Crystal & Space group & Case & Method & Remark & Result & experiment \\
\hline
Ag2S & Pn-3m & - & r²SCAN & - & harmonic mean of the directional hole effective masses 0.633 m_0; elastic tensor component C11 50.66 GPa; elastic tensor component C12 50.74 GPa; elastic tensor component C44 -1.00 GPa & Ag2S (α, monoclinic, P21/c): hole mass 7.8 m_e (density-of-states) \\
ZrHf2Se6 & Immm, orthorhombic & - & MACE-MPA-0 (machine-learned potential) & doubtful: it relaxed to a cell whose proportions differ from the given one's by over 8% & E_f -1.0 eV atom⁻¹ & - \\
tetragonal AuCsI3 & I4/mmm, tetragonal & - & LDA & - & calculated band gap E_g 0.6 eV & band gap 1.06 eV (powder, optical absorption edge) \\
Ba4Zn2AsPBi2 & Cm, monoclinic & - & PBE & - & average volume per atom 34 Å³ per atom & - \\
Sr2TiSnO6 & Fm-3m & +0.5% biaxial strain in the (110) plane & PET-MAD-S 1.6+D3(BJ) (machine-learned potential) & - & energy difference ΔE with respect to the unstrained lattice 0.699 meV atom⁻¹; average in-plane normal stress (+ tensile, − compressive) 1.747 GPa & - \\
AlSc4N5 & C2/m, monoclinic & - & PBE & doubtful: the gap is so narrow that the bands may be inverted & CBM effective mass 0.27 m_0 & - \\
SiO2 & C2221 & +1% uniaxial strain along [001] & r²SCAN & - & energy difference ΔE with respect to the unstrained lattice 0.062 meV atom⁻¹; uniaxial stress σ (positive in tension) 0.497 GPa & - \\
MnCoPtNi & Pmmm & +3% biaxial strain in the (001) plane, other dimensions held & PBEsol & - & average nearest-neighbor distance 2.603 Å; minimum first-shell coordination distance d_min of Pt 2.603 Å; maximum distance from Pt to its first-shell neighbors 2.621 Å & - \\
CsCl-type MnHg & - & -0.5% uniaxial strain along [001] & PBEsol & - & calculated band gap E_g 0.0 eV & unstrained MnHg (Pm-3m): band gap 0 eV (metallic, no gap) \\
CdI2-type HfSe2 & - & +2.25% shear strain between [11-20] and [0001] & PBE+D3(BJ) & - & energy difference ΔE with respect to the unstrained lattice 0.548 meV atom⁻¹; shear stress 0.321 GPa & - \\
K6TaNbO16 & C2 & -2% biaxial strain in the (001) plane & PBE & - & average volume per atom 16 Å³ per atom & - \\
ZrSrTe6 & - & two-dimensional crystal, +2.4% biaxial strain in its plane & PBE & doubtful & WF 3.9 eV & - \\
CdHgSSe & R3m & - & vdW-DF-cx & doubtful: the gap is so narrow that the bands may be crossed or inverted & calculated E_g (direct) 0.024 eV & - \\
Fe3Pd & C2/m, monoclinic & - & MACE-MPA-0 (machine-learned potential) & not the ground state & E_f 0.1 eV atom⁻¹ & - \\
In2SeS & - & two-dimensional crystal & LDA & without LO-TO splitting & ω_max(Γ) 283 cm^-1 & - \\
tetragonal SiS2 & - & - & r²SCAN+D3(BJ) & doubtful: it includes the strain energy of another functional's geometry & E_f -0.8 eV atom⁻¹ & SiS2 (Ibam): formation enthalpy -250.6 kJ/mol (298 K) \\
Ru3FeLa4Si4 & I-42m, tetragonal & - & PBEsol & - & bulk modulus B_0 76 GPa & - \\
Ti2YAl3O9 & Cmmm & - & SevenNet-l3i5 (machine-learned potential) & without LO-TO splitting & ω_max(Γ) 864 cm^-1 & - \\
CrMoO5S & Pm, monoclinic & -1% biaxial strain in the (001) plane & PBE+D3(BJ) & - & lowest Γ-point phonon frequency excluding acoustic modes (imaginary reported as negative) 35.68 cm^-1 & - \\
ZrTi2MnO6 & R3, rhombohedral & - & PBEsol & doubtful & density 5.104 g/cc; average nearest-neighbor distance 2.005 Å; lattice constant a 5.207 Å; c lattice constant 14.05 Å; average of the 6 shortest interatomic distances from the Zr site 2.115 Å & - \\
fluorite RuO2 & - & - & LAK & doubtful: it includes the strain energy of another functional's geometry & E_f -1.2 eV atom⁻¹ & RuO2 (P42/mnm): formation enthalpy -305.1 kJ/mol, or -1.054 eV/atom (298 K, Kubaschewski thermochemical tables) \\
Al3Co2Sm & P6/mmm, hexagonal & +1% biaxial strain in the (0001) plane & r²SCAN & - & magnetization M 1.1 μB/atom & - \\
2H-WSe2 & P63/mmc & +1.5% shear strain between [1-100] and [0001] & PBE+D3(BJ) & - & harmonic mean of the directional hole effective masses 0.830 m_0; energy difference ΔE with respect to the unstrained lattice 0.323 meV atom⁻¹; shear stress 0.350 GPa & WSe2 (monolayer, P63/mmc): hole mass 0.45 m_e (monolayer, temperature dependence of Shubnikov-de Haas oscillation amplitude) \\
zincblende CdS & - & at 8 GPa & SevenNet-l3i5 (machine-learned potential) & - & average volume per atom 23 Å³ per atom & CdS (F-43m) at ambient pressure: volume 24.81 Å³/atom (diffraction) \\